Calculated properties

Formula & Space group & System & observed & Method & Remark & Result \\
\hline
orthorhombic Mg2RuIrP2 & Ibam & iridium-193 Mössbauer spectra & - & r²SCAN & - & quadrupolar splitting for Ir 0.79 mm/s; electric field gradient (EFG) V_zz at iridium nuclei 5.02 ×10²¹ V/m²; electric field gradient asymmetry η at the iridium nucleus 0.36 \\
Be(0001) on MoSi2(110) (molybdenum disilicide structure) & - & - & - & r2SCAN+rVV10 & - & contact angle 56 ° \\
monoclinic Ba4Pd2In3 & C2/m & - & - & r²SCAN & - & E above hull 65 meV atom⁻¹; crystal binding energy relative to isolated atoms 3.17 eV/atom; density of states at the Fermi energy 0.60 per eV per atom; band value of the electronic specific heat coefficient 12.78 mJ/(mol K²); volumetric mass density 5.96 g cm⁻³ \\
monoclinic AgGa5Te8 & C2 & conduction electrons & - & r2SCAN + SOC & The undoped crystal's own electrons and holes change the coefficient by 10 μV/K or more up to 10¹⁹ per cm³ at 600 K and up to 10¹⁹ at 900 K, and the second set's often at heavier doping and lower temperature too. Those values hang on the gap, and on giving electrons and holes the same relaxation time. r2SCAN usually makes a gap too narrow. HSE06 gives these bands a gap of 0.56 eV & maximum power factor divided by relaxation time at 600 K with a Seebeck coefficient magnitude of at least 100 μV/K 9.7 ×10¹⁰ W/(m K² s) \\
KCuS & Pnma & Mn on Cu's site, in the growth that favours it most & - & r2SCAN+rVV10 with HSE06 band edges & - & E_form at the VBM (q = +1) 0.78 eV \\
monoclinic RhIr2Sn4 & C2/m & iridium-193 Mössbauer spectra & - & r²SCAN & - & quadrupolar splitting for Ir -1.69 mm/s; electric field gradient (EFG) V_zz at iridium nuclei -10.1 ×10²¹ V/m²; electric field gradient asymmetry η at the iridium nucleus 0.73 \\
Sr4Te2SeS & P2/m & - & - & r2SCAN+rVV10 and r2SCAN & - & hole-polaron mass m_pol 0.97 m_0 \\
orthorhombic SrAg3Au & Cmcm & - & - & r²SCAN & - & absolute value of eQV_zz/h at the gold nucleus 352 MHz; maximum gold nuclear quadrupole resonance (NQR) frequency 176 MHz \\
monoclinic La3Ir2Sn4 & C2/m & iridium-193 Mössbauer spectra & - & r²SCAN & - & quadrupolar splitting for Ir 2.06 mm/s; electric field gradient (EFG) V_zz at iridium nuclei 12.5 ×10²¹ V/m²; electric field gradient asymmetry η at the iridium nucleus 0.64 \\
Cd4OS3 & Pmn21 & V on Cd's site, site 2a at 0 0.82 0.45 & - & r2SCAN with HSE06 band edges & further charges may be stable & transition level ε(3+/2+) measured from the VBM 0.36 eV; transition level ε(2+/+) measured from the VBM 0.81 eV \\
Y4IrTeSe2 & P2/m & - & - & r2SCAN+rVV10 & - & electric field gradient (EFG) V_zz at iridium nuclei -5.60 ×10²¹ V/m²; electric field gradient asymmetry η at the iridium nucleus 0.64; absolute value of eQV_zz/h at the iridium nucleus 110 MHz; maximum iridium nuclear quadrupole resonance (NQR) frequency 58.8 MHz \\
orthorhombic KCuHfS3 & Cmcm & - & optical gap 1.7 eV (roughly, at an unstated temperature, by diffuse reflectance, on a powder) & GW (G₀W₀@r2SCAN) & - & computed direct gap E_g^dir 1.98 eV; computed E_gap with SO coupling 1.94 eV; computed smallest same-k valence-to-conduction gap with SOC 1.98 eV \\
cubic HfTaZn4 & F-43m & - & - & r²SCAN & The state that began with all its spins parallel has moments of quite other sizes, and lies 20 meV per spin above this order in r2SCAN, which is far more than in the model. So its spins don't follow the model, and none of these values can be relied on & Curie-Weiss temperature θ_CW 124 K \\
tetragonal YFe2P2 & I4/mmm & - & - & r²SCAN & The state that began with all its spins parallel has lost its moments, and lies 7.1 meV per spin above this order in r2SCAN, which is far less than parallel spins do in the model. So its spins don't follow the model, and none of these values can be relied on & Néel temperature 411 K; maximum spin-wave velocity 150 km s⁻¹ \\
monoclinic Ba2Pd6AuGe & C2/m & - & - & r²SCAN & - & electric field gradient (EFG) V_zz at gold nuclei -37.4 ×10²¹ V/m²; electric field gradient asymmetry η at the gold nucleus 0.24 \\
Ca8MgAu2 & C2/m & - & - & r²SCAN & - & electric field gradient (EFG) V_zz at gold nuclei -4.92 ×10²¹ V/m²; electric field gradient asymmetry η at the gold nucleus 0.27 \\
tetragonal Ti2Pd2Au2InAl & P-4m2 & gold-197 Mössbauer spectra & - & r²SCAN & - & quadrupolar splitting for Au 0.36 mm/s; electric field gradient (EFG) V_zz at gold nuclei 3.40 ×10²¹ V/m²; electric field gradient asymmetry η at the gold nucleus 0.21 \\
orthorhombic CdBeTe2 & Pmn2_1 & - & - & r2SCAN+rVV10 and r2SCAN & - & hole-polaron mass m_pol 0.61 m_0 \\
tetragonal Mn3As & I4/mmm & - & - & r²SCAN & - & average Bader volume per Mn atom 12.4 Å3; average Bader volume per As atom 19.1 Å3 \\
Fe (110)/ζ-Fe2N-structured Mo2C (101) interface & - & - & - & r2SCAN+rVV10 & - & interfacial cleavage energy 4.20 J/m^2; min(W_sep, 2γ_metal) 4.20 J/m^2; contact angle 61 ° \\
RbOsV2O8 & P-1 & - & - & r²SCAN & - & energy offset ΔE to the next same-spin valence band 0.02 eV \\
monoclinic NbI3 & C2/c & - & - & r2SCAN+rVV10 & - & magnetic moment 0.00 μB/atom \\
SrInAlTe4 & P4/nbm & - & - & HSE06 + SOC & - & carrier concentration n = p in the undoped material at 600 K 1.9e+14 cm^-3 \\
Ge–Sb–Te glass (38 at.% Ge, 28 at.% Sb and 34 at.% Te) & - & - & - & r2SCAN with HSE06's shift & a learned potential made the glass; this method failed a lab check: Tauc gap, between like materials & computed optical band gap (Tauc) 0.340 eV \\
tetragonal BaSr4Te5 & I4/mmm & p-type carriers & - & HSE06 + SOC & - & max. power factor/τ (T = 300 K) 5.4 ×10¹⁰ W/(m K² s); max. power factor/τ (T = 600 K) 14 ×10¹⁰ W/(m K² s); max. power factor/τ (T = 900 K) 24 ×10¹⁰ W/(m K² s) \\
rhombohedral Sr6PdAu & R-3 & - & - & r²SCAN & - & absolute value of eQV_zz/h at the palladium nucleus 23.5 MHz; maximum palladium nuclear quadrupole resonance (NQR) frequency 7.06 MHz; electric field gradient (EFG) V_zz at gold nuclei 3.36 ×10²¹ V/m²; electric field gradient asymmetry η at the gold nucleus 0.00; absolute value of eQV_zz/h at the gold nucleus 44.4 MHz; maximum gold nuclear quadrupole resonance (NQR) frequency 22.2 MHz \\
monoclinic Ni3Pt2Ga2 & C2/m & - & - & r²SCAN & - & electric field gradient (EFG) V_zz at platinum nuclei -9.03 ×10²¹ V/m²; electric field gradient asymmetry η at the platinum nucleus 0.93 \\
clinoenstatite (MgSiO3) & - & neutral V_{Si} defect, site 4e at 0.46 0.16 0.25, Si-rich & - & r²SCAN & - & unrelaxed E_form 16.15 eV; total magnetic moment change ΔM 2 μ_B \\
stannite CuZn2InSe4 & - & V_{Se} defect & - & DD-RSH-CAM & - & transition level ε(2+/0) measured from the VBM 0.84 eV; transition level ε(2+/0) measured down from the CBM 1.16 eV \\
HfSiO glass (atomic ratio Hf:Si:O = 16.7:16.7:66.7) & - & Cr_{Si} defect, mean over sites & - & HSE06 & this method failed its lab check; a learned potential made the glass & transition level ε(-/2-) measured from the VBM 4.46 eV; transition level ε(-/2-) measured down from the CBM 1.48 eV \\
monoclinic LiTlOs2O8 & C2/m & - & - & r²SCAN & - & electric field gradient (EFG) V_zz at osmium nuclei -8.34 ×10²¹ V/m²; electric field gradient asymmetry η at the osmium nucleus 0.23; absolute value of eQV_zz/h at the osmium nucleus 173 MHz; maximum osmium nuclear quadrupole resonance (NQR) frequency 87.5 MHz \\
orthorhombic Ta3Pd2Pt2 & Cmmm & - & - & r²SCAN & - & electric field gradient (EFG) V_zz at platinum nuclei 7.37 ×10²¹ V/m²; electric field gradient asymmetry η at the platinum nucleus 0.90 \\